Relaxed structures from a DFT study of interstitial Pd in La2O3 (Ia-3)

They can include metastable forms and reference structures, such as a clean host or a free molecule. Learned potentials proposed many of the starting structures, and made any amorphous part.

A periodic cell (La64O96Pd, charge +2), relaxed in r2SCAN:
161
Lattice="-11.3787 -11.3787 0 -11.3787 0 -11.3787 0 -11.3787 -11.3787" pbc="T T T"
O -12.842 -12.699 -21.76
O -18.497 -18.164 -21.175
O -15.638 -15.227 -21.105
La -13.857 -11.265 -20.048
Pd -14.223 -14.225 -19.914
La -14.589 -17.183 -19.779
La -17.269 -14.306 -19.558
La -11.365 -8.528 -19.579
O -15.483 -12.863 -18.921
O -12.808 -13.222 -18.723
O -18.618 -15.978 -18.597
O -9.947 -10.28 -18.649
O -18.246 -21.149 -18.527
O -15.907 -18.724 -18.498
O -12.975 -9.963 -18.254
O -21.192 -18.561 -18.215
O -15.604 -15.747 -18.068
La -8.564 -8.895 -17.055
La -14.224 -19.621 -17.013
La -17.147 -17.157 -17.014
La -19.951 -14.58 -17.028
La -11.393 -11.385 -17.05
La -14.312 -14.027 -16.935
O -15.505 -21.304 -15.893
O -12.958 -15.632 -15.886
O -9.829 -12.847 -15.933
O -15.486 -9.924 -15.936
O -18.739 -18.585 -15.837
O -12.523 -18.638 -15.618
O -18.259 -15.518 -15.577
O -15.958 -12.945 -15.634
O -10.311 -9.856 -15.63
O -12.548 -7.279 -15.586
O -21.309 -15.912 -15.468
O -9.904 -15.91 -15.491
O -12.872 -12.583 -15.53
O -7.19 -10.249 -15.49
O -15.635 -18.28 -15.435
La -17.113 -19.946 -14.519
La -11.376 -14.243 -14.548
La -19.612 -17.072 -14.186
La -13.906 -17.09 -14.209
La -14.557 -11.373 -14.227
La -8.884 -11.396 -14.219
La -3.158 -11.351 -14.237
La -13.892 -5.696 -14.219
La -11.331 -19.876 -13.929
La -17.077 -14.233 -13.896
La -5.689 -14.199 -13.903
La -11.4 -8.541 -13.881
O -12.808 -21.542 -13.012
O -9.875 -18.196 -12.955
O -15.609 -15.906 -12.969
O -18.516 -12.533 -12.976
O -7.161 -12.534 -12.959
O -12.856 -10.211 -12.968
O -10.239 -12.963 -12.851
O -21.565 -12.928 -12.868
O -15.901 -9.79 -12.858
O -9.969 -6.815 -12.895
O -12.538 -15.49 -12.839
O -4.541 -9.804 -12.829
O -6.885 -7.282 -12.814
O -12.489 -4.123 -12.814
O -12.939 -18.519 -12.553
O -15.473 -12.837 -12.564
O -4.107 -12.812 -12.563
O -9.807 -9.907 -12.555
O -18.645 -15.597 -12.534
O -7.236 -15.597 -12.517
O -12.964 -7.144 -12.509
La -14.136 -3.042 -11.514
La -8.501 -19.548 -11.389
La -11.375 -17.064 -11.379
La -14.223 -14.554 -11.382
La -19.873 -13.867 -11.417
La -8.563 -13.902 -11.39
La -17.052 -11.375 -11.387
La -11.398 -11.385 -11.372
La -5.699 -11.389 -11.371
La -14.231 -8.864 -11.369
La -2.842 -8.823 -11.433
La -8.545 -8.218 -11.36
La -11.369 -5.72 -11.372
La -5.691 -5.686 -11.377
O -9.797 -15.605 -10.208
O -12.976 -12.838 -10.213
O -18.634 -9.886 -10.228
O -7.28 -9.93 -10.22
O -4.107 -7.15 -10.234
O -15.473 -7.106 -10.192
O -9.809 -4.221 -10.234
O -10.199 -18.676 -9.918
O -15.903 -15.492 -9.918
O -18.196 -12.954 -9.929
O -6.893 -13.005 -9.91
O -12.544 -9.786 -9.915
O -1.159 -9.722 -9.947
O -10.239 -7.256 -9.902
O -12.84 -15.913 -9.795
O -9.931 -12.534 -9.802
O -15.607 -10.204 -9.797
O -4.226 -10.207 -9.796
O -7.161 -6.855 -9.787
O -9.827 -1.089 -9.848
O -12.963 -4.208 -9.53
La -11.39 -14.225 -8.856
La -17.08 -8.541 -8.866
La -5.69 -8.519 -8.874
La -11.178 -2.762 -8.894
La -8.904 -17.087 -8.524
La -19.542 -11.36 -8.539
La -13.899 -11.378 -8.521
La -8.227 -11.377 -8.547
La -8.841 -5.692 -8.529
La -3.167 -5.693 -8.54
La -11.379 -8.551 -8.197
La -5.673 -2.847 -8.211
O -15.603 -12.538 -7.27
O -9.906 -10.216 -7.285
O -12.841 -6.861 -7.274
O -1.461 -6.867 -7.266
O -7.136 -4.537 -7.27
O -6.83 -9.814 -7.172
O -4.526 -7.285 -7.152
O -10.173 -4.062 -7.164
O -10.249 -15.496 -7.136
O -12.538 -12.957 -7.148
O -9.787 -7.138 -6.854
O -4.09 -4.234 -6.85
O -7.265 -1.464 -6.859
O -7.259 -12.848 -6.839
O -12.959 -9.918 -6.832
La -14.219 -13.894 -5.684
La -11.375 -11.381 -5.69
La -5.699 -11.347 -5.701
La -8.525 -8.85 -5.713
La -2.84 -8.205 -5.696
La -11.366 -5.675 -5.702
La -5.674 -5.687 -5.695
La -0.017 -5.694 -5.676
La -8.503 -3.166 -5.683
La -5.689 -0.004 -5.689
O -9.799 -12.848 -4.533
O -7.265 -7.162 -4.512
O -1.593 -4.231 -4.5
O -10.181 -9.784 -4.256
O -7.1 -10.255 -4.177
O -6.828 -4.103 -4.219
O -4.524 -1.576 -4.229
O -12.835 -12.538 -4.097
O -4.215 -6.857 -4.097
La -11.368 -14.209 -3.171
La -5.672 -8.528 -3.185
La -8.834 -11.373 -2.881
La -8.183 -5.67 -2.848
O -4.196 -4.483 -1.54
O -6.754 -7.209 -1.435
O -9.704 -9.858 -1.23
La -11.298 -11.289 -0.054
La -5.671 -5.679 -0.018

A periodic cell (La64O96Pd, charge +4), relaxed in r2SCAN:
161
Lattice="-11.3787 -11.3787 0 -11.3787 0 -11.3787 0 -11.3787 -11.3787" pbc="T T T"
O -13.289 -12.965 -21.276
O -18.52 -18.183 -21.198
O -15.587 -15.159 -21.17
Pd -14.222 -14.225 -19.91
La -13.966 -11.142 -19.878
La -17.305 -14.258 -19.655
La -11.352 -8.524 -19.565
O -15.482 -12.86 -18.976
O -12.857 -13.291 -18.651
O -18.518 -15.97 -18.625
O -9.928 -10.262 -18.627
O -18.24 -21.148 -18.543
O -15.878 -18.623 -18.539
O -15.155 -15.484 -18.545
O -21.181 -18.553 -18.225
O -12.937 -9.928 -18.165
La -8.531 -8.873 -17.074
La -14.204 -19.614 -17.037
La -17.102 -17.133 -17.025
La -19.924 -14.57 -17.04
La -11.338 -11.345 -17.001
La -14.258 -13.964 -16.827
O -18.621 -18.51 -15.954
O -15.511 -9.927 -15.95
O -15.497 -21.28 -15.914
O -12.983 -15.632 -15.857
O -9.806 -12.837 -15.912
O -12.534 -18.652 -15.607
O -18.186 -15.508 -15.616
O -15.973 -12.936 -15.617
O -10.266 -9.827 -15.623
O -12.537 -7.264 -15.581
O -15.611 -18.224 -15.493
O -21.273 -15.91 -15.49
O -9.92 -15.915 -15.483
O -12.851 -12.571 -15.511
O -7.171 -10.197 -15.49
La -17.075 -19.923 -14.54
La -11.349 -14.245 -14.521
La -3.168 -11.349 -14.264
La -19.575 -17.06 -14.218
La -13.902 -17.09 -14.178
La -14.572 -11.353 -14.212
La -8.853 -11.374 -14.211
La -13.876 -5.715 -14.233
La -11.375 -19.895 -13.904
La -17.084 -14.218 -13.868
La -5.716 -14.199 -13.926
La -11.387 -8.537 -13.884
O -9.898 -18.245 -12.957
O -15.612 -15.896 -12.969
O -18.555 -12.533 -12.955
O -7.148 -12.529 -12.965
O -12.856 -10.207 -12.986
O -12.838 -21.596 -12.95
O -10.227 -12.951 -12.853
O -15.912 -9.801 -12.865
O -6.872 -7.266 -12.858
O -9.936 -6.802 -12.929
O -12.526 -15.494 -12.829
O -21.641 -12.935 -12.829
O -4.54 -9.791 -12.836
O -12.476 -4.13 -12.827
O -15.487 -12.829 -12.555
O -4.083 -12.811 -12.585
O -9.801 -9.898 -12.559
O -12.953 -18.54 -12.528
O -18.676 -15.591 -12.549
O -7.262 -15.607 -12.538
O -12.939 -7.14 -12.495
La -14.189 -3.102 -11.614
La -8.54 -19.572 -11.372
La -17.067 -17.053 -11.376
La -11.379 -17.063 -11.366
La -14.216 -14.545 -11.372
La -19.902 -13.875 -11.405
La -8.579 -13.9 -11.404
La -17.066 -11.38 -11.375
La -11.395 -11.379 -11.376
La -5.695 -11.373 -11.382
La -14.229 -8.886 -11.393
La -2.869 -8.83 -11.405
La -8.525 -8.215 -11.383
La -11.313 -5.73 -11.411
O -15.513 -7.14 -10.281
O -9.787 -15.611 -10.208
O -12.968 -12.834 -10.215
O -18.647 -9.892 -10.222
O -7.279 -9.921 -10.228
O -4.122 -7.141 -10.228
O -9.823 -4.217 -10.185
O -10.209 -18.676 -9.903
O -15.907 -15.481 -9.921
O -18.247 -12.959 -9.927
O -6.899 -12.985 -9.944
O -12.552 -9.786 -9.921
O -1.195 -9.822 -9.905
O -10.224 -7.263 -9.919
O -12.836 -15.907 -9.79
O -9.929 -12.528 -9.808
O -15.619 -10.2 -9.796
O -4.257 -10.171 -9.771
O -7.166 -6.842 -9.805
O -9.928 -1.096 -9.821
O -12.963 -4.211 -9.465
La -11.383 -14.218 -8.855
La -17.097 -8.545 -8.881
La -5.719 -8.492 -8.856
La -11.139 -2.811 -8.792
La -8.239 -11.353 -8.556
La -14.484 -5.929 -8.566
La -8.887 -17.082 -8.53
La -19.56 -11.363 -8.538
La -13.902 -11.382 -8.525
La -8.833 -5.72 -8.512
La -3.168 -5.686 -8.537
La -11.357 -8.577 -8.211
La -5.684 -2.852 -8.211
O -15.611 -12.541 -7.274
O -9.907 -10.227 -7.264
O -12.815 -6.898 -7.292
O -1.452 -6.869 -7.27
O -7.14 -4.542 -7.262
O -10.199 -15.487 -7.141
O -12.539 -12.966 -7.144
O -6.85 -9.807 -7.149
O -4.521 -7.283 -7.145
O -10.169 -4.086 -7.124
O -7.245 -12.852 -6.883
O -7.281 -1.456 -6.861
O -12.952 -9.926 -6.835
O -9.795 -7.149 -6.841
O -4.101 -4.234 -6.848
La -11.383 -17.064 -5.692
La -14.228 -13.9 -5.691
La -17.067 -11.379 -5.704
La -11.383 -11.39 -5.689
La -5.759 -11.338 -5.656
La -8.55 -8.852 -5.686
La -2.842 -8.181 -5.673
La -11.375 -5.694 -5.683
La -5.678 -5.689 -5.692
La -8.491 -3.166 -5.667
O -9.772 -12.853 -4.518
O -7.27 -7.168 -4.511
O -1.582 -4.236 -4.508
O -10.201 -9.798 -4.209
O -6.84 -4.114 -4.216
O -4.541 -1.568 -4.237
O -12.836 -12.546 -4.094
O -7.136 -10.263 -4.139
O -4.215 -6.86 -4.08
La -11.364 -14.225 -3.196
La -5.684 -8.528 -3.183
La -8.215 -5.692 -2.86
La -8.874 -11.384 -2.849
O -4.217 -4.495 -1.555
O -6.805 -7.239 -1.445
O -9.828 -9.932 -1.115
La -5.731 -5.721 -0.068
La -11.345 -11.309 -0.04

A periodic cell (La64O96Pd), relaxed in r2SCAN:
161
Lattice="-11.3787 -11.3787 0 -11.3787 0 -11.3787 0 -11.3787 -11.3787" pbc="T T T"
O -13.014 -12.867 -21.623
O -15.926 -15.496 -21.295
O -18.536 -18.23 -21.172
La -14.564 -17.073 -19.912
La -13.879 -11.379 -19.912
Pd -10.628 -11.381 -19.912
La -17.063 -14.218 -19.585
La -11.42 -8.448 -19.583
O -18.524 -15.903 -18.651
O -15.606 -12.537 -18.651
O -18.201 -21.172 -18.531
O -15.906 -18.651 -18.528
O -12.568 -12.991 -18.507
O -9.983 -10.046 -18.486
O -21.169 -18.482 -18.216
O -15.483 -15.607 -18.227
O -13.012 -9.891 -18.2
La -14.215 -19.577 -17.065
La -17.066 -17.063 -17.066
La -19.906 -14.546 -17.071
La -14.232 -13.9 -17.061
La -11.43 -11.352 -16.983
La -5.662 -11.376 -17.037
La -8.54 -8.835 -17.04
O -15.473 -21.289 -15.9
O -18.645 -18.52 -15.9
O -12.961 -15.61 -15.905
O -9.806 -12.83 -15.9
O -15.493 -9.904 -15.899
O -12.535 -18.652 -15.603
O -18.222 -15.481 -15.607
O -15.918 -12.954 -15.604
O -10.206 -9.781 -15.553
O -12.542 -7.268 -15.596
O -15.601 -18.223 -15.483
O -21.288 -15.904 -15.479
O -9.915 -15.906 -15.491
O -12.855 -12.548 -15.45
O -7.144 -10.208 -15.478
La -17.061 -19.904 -14.544
La -11.375 -14.23 -14.548
La -19.58 -17.066 -14.224
La -13.892 -17.066 -14.221
La -14.561 -11.372 -14.225
La -8.858 -11.374 -14.213
La -3.182 -11.383 -14.221
La -13.901 -5.689 -14.22
La -11.378 -19.906 -13.898
La -17.06 -14.229 -13.903
La -5.701 -14.226 -13.898
La -11.381 -8.53 -13.883
O -12.858 -21.587 -12.992
O -9.916 -18.23 -12.959
O -15.601 -15.911 -12.962
O -18.522 -12.547 -12.972
O -7.151 -12.538 -12.961
O -12.846 -10.219 -12.963
O -9.911 -6.852 -12.967
O -21.583 -12.976 -12.894
O -12.535 -15.48 -12.84
O -10.218 -12.965 -12.84
O -15.906 -9.788 -12.845
O -4.541 -9.802 -12.842
O -6.845 -7.274 -12.841
O -12.54 -4.108 -12.847
O -12.964 -18.526 -12.539
O -18.642 -15.614 -12.547
O -7.283 -15.606 -12.543
O -4.114 -12.852 -12.547
O -15.472 -12.845 -12.546
O -9.796 -9.921 -12.521
O -12.972 -7.154 -12.537
La -8.554 -19.598 -11.368
La -11.378 -17.062 -11.381
La -5.708 -17.072 -11.386
La -14.218 -14.556 -11.379
La -19.917 -13.923 -11.408
La -8.535 -13.891 -11.376
La -17.042 -11.38 -11.412
La -11.384 -11.385 -11.379
La -5.684 -11.385 -11.372
La -14.219 -8.864 -11.379
La -2.857 -8.858 -11.381
La -8.532 -8.212 -11.378
La -11.377 -5.704 -11.389
La -5.686 -5.698 -11.382
La -14.242 -3.19 -11.386
O -9.798 -15.595 -10.221
O -12.97 -12.845 -10.216
O -18.593 -9.904 -10.248
O -7.274 -9.919 -10.22
O -15.489 -7.155 -10.224
O -4.108 -7.153 -10.216
O -9.791 -4.276 -10.23
O -9.982 -1.335 -9.96
O -10.223 -18.626 -9.91
O -15.906 -15.488 -9.918
O -18.201 -12.963 -9.917
O -6.852 -12.966 -9.914
O -12.541 -9.797 -9.917
O -1.19 -9.766 -9.937
O -10.221 -7.294 -9.92
O -12.845 -15.913 -9.794
O -9.92 -12.538 -9.793
O -15.6 -10.223 -9.797
O -4.231 -10.222 -9.792
O -7.148 -6.855 -9.798
O -12.863 -4.572 -9.812
La -11.381 -14.223 -8.861
La -17.044 -8.511 -8.878
La -5.689 -8.541 -8.86
La -11.421 -2.932 -8.862
La -8.859 -17.049 -8.534
La -19.344 -11.378 -8.535
La -13.895 -11.379 -8.531
La -8.207 -11.38 -8.536
La -8.859 -5.71 -8.536
La -3.185 -5.687 -8.533
La -11.382 -8.539 -8.207
La -5.664 -2.869 -8.194
O -15.598 -12.538 -7.268
O -9.921 -10.224 -7.277
O -12.843 -6.846 -7.275
O -1.483 -6.807 -7.254
O -7.155 -4.528 -7.278
O -6.855 -9.793 -7.155
O -10.222 -4.135 -7.161
O -10.218 -15.466 -7.149
O -12.539 -12.963 -7.149
O -4.547 -7.265 -7.149
O -7.27 -12.838 -6.85
O -12.968 -9.913 -6.848
O -9.798 -7.165 -6.849
O -4.107 -4.225 -6.844
O -7.212 -1.474 -6.825
La -11.376 -17.052 -5.676
La -14.217 -13.894 -5.687
La -11.381 -11.376 -5.688
La -5.682 -11.369 -5.698
La -8.538 -8.867 -5.693
La -2.862 -8.191 -5.679
La -11.377 -5.697 -5.687
La -5.704 -5.685 -5.683
La -8.551 -3.159 -5.706
O -9.794 -12.838 -4.548
O -7.284 -7.149 -4.529
O -1.593 -4.224 -4.527
O -10.221 -9.792 -4.229
O -6.868 -4.093 -4.235
O -4.526 -1.588 -4.224
O -12.845 -12.536 -4.102
O -7.152 -10.216 -4.11
O -4.245 -6.839 -4.094
La -11.38 -14.227 -3.185
La -5.703 -8.528 -3.171
La -8.857 -11.382 -2.858
La -8.214 -5.688 -2.848
O -4.245 -4.539 -1.594
O -6.871 -7.282 -1.458
O -9.807 -9.928 -1.171
La -11.43 -11.408 -0.084

A periodic cell (La64O96Pd, charge -2), relaxed in r2SCAN:
161
Lattice="-11.3787 -11.3787 0 -11.3787 0 -11.3787 0 -11.3787 -11.3787" pbc="T T T"
La -17.055 -17.096 -22.712
O -12.93 -12.835 -21.592
O -15.891 -15.498 -21.233
O -18.533 -18.279 -21.13
La -14.552 -17.092 -19.896
La -13.891 -11.376 -19.932
La -17.06 -14.23 -19.588
La -11.381 -8.517 -19.608
O -18.522 -15.909 -18.664
O -15.597 -12.54 -18.668
O -9.945 -10.207 -18.675
O -18.25 -21.18 -18.532
O -15.924 -18.657 -18.521
O -12.527 -12.959 -18.544
O -21.152 -18.533 -18.268
O -13.002 -9.895 -18.285
O -15.478 -15.616 -18.212
La -14.253 -19.618 -17.076
La -22.728 -17.074 -17.081
La -17.07 -17.072 -17.074
La -19.901 -14.556 -17.083
La -14.216 -13.899 -17.078
La -11.449 -11.317 -17.057
La -8.546 -8.863 -17.084
La -5.766 -11.456 -17.003
O -9.963 -12.808 -16.044
O -15.534 -21.256 -15.922
O -18.665 -18.523 -15.922
O -12.994 -15.627 -15.934
O -15.475 -9.966 -15.941
O -12.581 -18.705 -15.603
O -18.215 -15.483 -15.617
O -15.925 -12.978 -15.624
O -10.24 -9.768 -15.62
O -12.542 -7.267 -15.646
O -15.622 -18.224 -15.484
O -10.028 -16.048 -15.522
O -21.242 -15.915 -15.503
O -12.881 -12.554 -15.484
O -7.192 -10.182 -15.487
Pd -7.773 -14.313 -14.913
La -17.085 -19.916 -14.564
La -11.357 -14.254 -14.6
La -8.855 -11.411 -14.261
La -19.585 -17.071 -14.238
La -13.896 -17.079 -14.237
La -14.558 -11.384 -14.236
La -3.129 -11.299 -14.237
La -11.372 -19.906 -13.903
La -17.07 -14.224 -13.911
La -11.41 -8.515 -13.906
O -9.909 -18.224 -12.958
O -15.605 -15.917 -12.997
O -18.527 -12.531 -12.997
O -12.848 -10.23 -12.979
O -9.917 -6.85 -12.982
O -12.801 -21.548 -12.95
O -12.537 -15.484 -12.871
O -10.238 -12.968 -12.877
O -21.577 -12.943 -12.852
O -6.861 -7.274 -12.852
O -12.515 -4.083 -12.853
O -7.178 -12.362 -12.833
O -15.91 -9.801 -12.848
O -4.503 -9.743 -12.835
O -18.65 -15.603 -12.56
O -15.484 -12.849 -12.558
O -9.805 -9.919 -12.553
O -12.954 -18.516 -12.533
O -3.985 -12.794 -12.493
O -12.955 -7.177 -12.526
O -7.198 -15.668 -12.447
La -8.525 -19.588 -11.367
La -17.069 -17.066 -11.404
La -11.371 -17.04 -11.387
La -14.217 -14.55 -11.41
La -19.912 -13.898 -11.4
La -8.465 -13.887 -11.445
La -17.06 -11.383 -11.393
La -11.374 -11.397 -11.403
La -5.671 -11.364 -11.375
La -14.214 -8.87 -11.383
La -2.836 -8.839 -11.368
La -8.538 -8.23 -11.402
La -11.402 -5.715 -11.422
La -14.177 -3.207 -11.325
O -9.784 -15.598 -10.246
O -12.972 -12.855 -10.226
O -18.638 -9.913 -10.247
O -7.259 -9.891 -10.198
O -15.46 -7.201 -10.162
O -4.116 -7.141 -10.234
O -9.78 -4.238 -10.244
O -15.92 -15.467 -9.988
O -18.236 -12.956 -9.966
O -10.226 -18.641 -9.933
O -6.818 -12.961 -9.908
O -12.543 -9.828 -9.918
O -1.14 -9.794 -9.934
O -10.218 -7.303 -9.938
O -12.829 -15.898 -9.831
O -9.9 -12.532 -9.816
O -15.607 -10.265 -9.792
O -4.21 -10.165 -9.755
O -7.152 -6.84 -9.814
O -12.832 -4.549 -9.793
O -9.91 -1.163 -9.821
La -11.371 -14.212 -8.87
La -11.387 -2.849 -8.901
La -17.052 -8.569 -8.843
La -5.691 -8.501 -8.845
La -8.852 -17.057 -8.556
La -8.199 -11.381 -8.552
La -19.604 -11.341 -8.579
La -8.87 -5.728 -8.557
La -3.159 -5.671 -8.574
La -13.914 -11.439 -8.498
La -11.384 -8.58 -8.221
La -5.696 -2.838 -8.242
O -9.903 -10.237 -7.271
O -12.867 -6.925 -7.302
O -1.453 -6.837 -7.302
O -10.368 -4.236 -7.26
O -10.189 -15.48 -7.178
O -12.526 -12.98 -7.161
O -15.654 -12.558 -7.224
O -6.843 -9.777 -7.151
O -7.194 -4.464 -7.243
O -4.526 -7.201 -7.13
O -4.086 -4.205 -7.037
O -7.331 -1.432 -6.978
O -7.273 -12.838 -6.862
O -9.796 -7.192 -6.881
O -12.972 -9.951 -6.846
La -8.758 -3.008 -6.009
La -11.397 -11.42 -5.702
La -5.687 -11.383 -5.706
La -8.524 -8.836 -5.7
La -2.853 -8.209 -5.703
La -11.405 -5.751 -5.705
La -5.525 -5.564 -5.604
La -2.967 -2.636 -5.557
O -1.411 -4.205 -4.587
O -9.77 -12.841 -4.543
O -7.263 -7.056 -4.494
O -10.21 -9.776 -4.237
O -4.283 -4.197 -4.168
O -12.815 -12.539 -4.068
O -7.158 -10.206 -4.132
O -4.207 -7.026 -4.103
O -4.46 -1.373 -4.144
La -11.353 -14.234 -3.187
La -5.694 -8.54 -3.174
La -2.625 -5.586 -2.972
La -8.859 -11.369 -2.866
La -8.264 -5.716 -2.803
La -5.314 -2.899 -2.509
O -6.866 -7.3 -1.451
O -4.102 -4.652 -1.341
O -9.777 -9.909 -1.165
La -11.37 -11.376 -0.021

A periodic cell (La64O96Pd, charge -4, atomic moments summing to 0.8 μB), relaxed in r2SCAN:
161
Lattice="-11.3787 -11.3787 0 -11.3787 0 -11.3787 0 -11.3787 -11.3787" pbc="T T T"
O -12.926 -12.818 -21.587
O -15.87 -15.5 -21.207
O -18.518 -18.295 -21.105
La -14.536 -17.091 -19.881
La -13.903 -11.369 -19.925
La -17.06 -14.223 -19.582
La -11.375 -8.497 -19.628
O -15.623 -12.525 -18.662
O -9.924 -10.117 -18.705
O -18.518 -15.905 -18.647
O -12.63 -12.988 -18.564
O -18.25 -21.201 -18.508
O -15.936 -18.665 -18.507
O -21.151 -18.509 -18.255
O -12.98 -9.903 -18.298
O -15.479 -15.626 -18.196
La -14.261 -19.624 -17.068
La -22.721 -17.074 -17.075
La -17.065 -17.072 -17.067
La -19.895 -14.552 -17.072
La -14.209 -13.905 -17.053
La -11.365 -11.42 -17.14
La -8.55 -8.855 -17.084
La -5.784 -11.481 -16.973
O -15.527 -21.258 -15.902
O -18.666 -18.513 -15.915
O -12.982 -15.647 -15.928
O -9.94 -12.816 -15.937
O -15.475 -9.966 -15.937
O -12.593 -18.716 -15.607
O -9.986 -16.074 -15.626
O -18.209 -15.478 -15.61
O -15.933 -12.97 -15.613
O -10.231 -9.775 -15.639
O -12.54 -7.263 -15.641
O -15.626 -18.225 -15.481
O -21.236 -15.913 -15.491
O -12.875 -12.564 -15.499
O -7.188 -10.162 -15.475
Pd -7.764 -14.27 -14.965
La -17.082 -19.915 -14.555
La -11.274 -14.307 -14.542
La -13.999 -5.589 -14.344
La -19.578 -17.068 -14.229
La -13.903 -17.07 -14.235
La -14.529 -11.392 -14.247
La -8.865 -11.404 -14.244
La -3.136 -11.3 -14.217
La -11.368 -19.896 -13.906
La -17.064 -14.217 -13.908
La -11.408 -8.526 -13.915
O -12.811 -21.528 -12.96
O -9.886 -18.293 -12.971
O -15.626 -15.917 -12.992
O -18.526 -12.527 -13.004
O -12.857 -10.214 -12.969
O -9.916 -6.843 -12.986
O -12.619 -15.464 -12.873
O -21.581 -12.941 -12.884
O -10.295 -12.866 -12.855
O -7.197 -12.311 -12.784
O -15.914 -9.799 -12.84
O -4.499 -9.731 -12.822
O -6.858 -7.27 -12.847
O -12.503 -4.075 -12.847
O -12.936 -18.496 -12.552
O -18.646 -15.6 -12.562
O -15.484 -12.842 -12.556
O -3.983 -12.798 -12.471
O -9.821 -9.878 -12.537
O -12.954 -7.175 -12.524
O -7.08 -15.638 -12.403
La -11.29 -16.959 -11.456
La -8.517 -13.926 -11.513
La -8.52 -19.607 -11.356
La -17.072 -17.057 -11.397
La -14.215 -14.539 -11.398
La -19.918 -13.888 -11.412
La -17.073 -11.383 -11.384
La -11.374 -11.371 -11.382
La -5.676 -11.374 -11.353
La -14.22 -8.868 -11.377
La -2.82 -8.812 -11.37
La -8.537 -8.225 -11.4
La -11.403 -5.704 -11.407
La -17.033 -5.732 -11.314
La -14.158 -3.208 -11.296
O -9.764 -4.23 -10.254
O -9.755 -15.572 -10.154
O -12.978 -12.84 -10.203
O -18.642 -9.932 -10.236
O -7.265 -9.884 -10.183
O -4.117 -7.13 -10.236
O -15.446 -7.217 -10.13
O -15.908 -15.479 -9.983
O -18.232 -12.982 -9.967
O -10.197 -18.615 -9.944
O -6.81 -12.963 -9.887
O -12.567 -9.809 -9.897
O -1.142 -9.784 -9.944
O -10.222 -7.308 -9.941
O -9.903 -1.121 -9.934
O -12.809 -15.874 -9.832
O -9.911 -12.518 -9.802
O -15.615 -10.281 -9.786
O -7.149 -6.842 -9.816
O -12.822 -4.559 -9.78
O -4.208 -10.137 -9.743
La -11.362 -14.208 -8.855
La -11.332 -2.786 -8.867
La -17.068 -8.601 -8.82
La -5.688 -8.491 -8.837
La -8.197 -11.392 -8.555
La -8.876 -5.73 -8.559
La -3.132 -5.672 -8.581
La -8.844 -17.058 -8.547
La -19.649 -11.403 -8.531
La -13.922 -11.44 -8.48
La -11.383 -8.587 -8.216
La -5.688 -2.843 -8.239
O -9.905 -10.247 -7.268
O -12.875 -6.956 -7.308
O -1.448 -6.83 -7.288
O -7.188 -4.479 -7.278
O -10.39 -4.297 -7.296
O -15.632 -12.565 -7.202
O -10.187 -15.468 -7.147
O -12.523 -12.977 -7.142
O -6.839 -9.77 -7.142
O -4.51 -7.209 -7.126
O -4.069 -4.215 -7.031
O -7.245 -1.453 -6.965
O -9.792 -7.219 -6.893
O -7.28 -12.837 -6.847
O -12.97 -9.957 -6.829
La -8.783 -3.018 -6.055
La -11.391 -11.417 -5.694
La -5.686 -11.379 -5.698
La -8.514 -8.824 -5.687
La -2.834 -8.23 -5.702
La -11.409 -5.755 -5.717
La -5.528 -5.568 -5.59
La -2.966 -2.637 -5.545
O -1.408 -4.205 -4.58
O -9.766 -12.839 -4.547
O -7.253 -7.048 -4.495
O -10.206 -9.777 -4.241
O -4.281 -4.207 -4.153
O -12.812 -12.53 -4.055
O -7.158 -10.201 -4.122
O -4.198 -7.036 -4.1
O -4.444 -1.381 -4.123
La -11.35 -14.23 -3.188
La -5.705 -8.527 -3.163
La -8.859 -11.366 -2.868
La -8.294 -5.643 -2.748
La -5.322 -2.921 -2.484
O -6.854 -7.297 -1.424
O -4.069 -4.67 -1.32
O -9.774 -9.922 -1.175
La -11.381 -11.371 -0.039
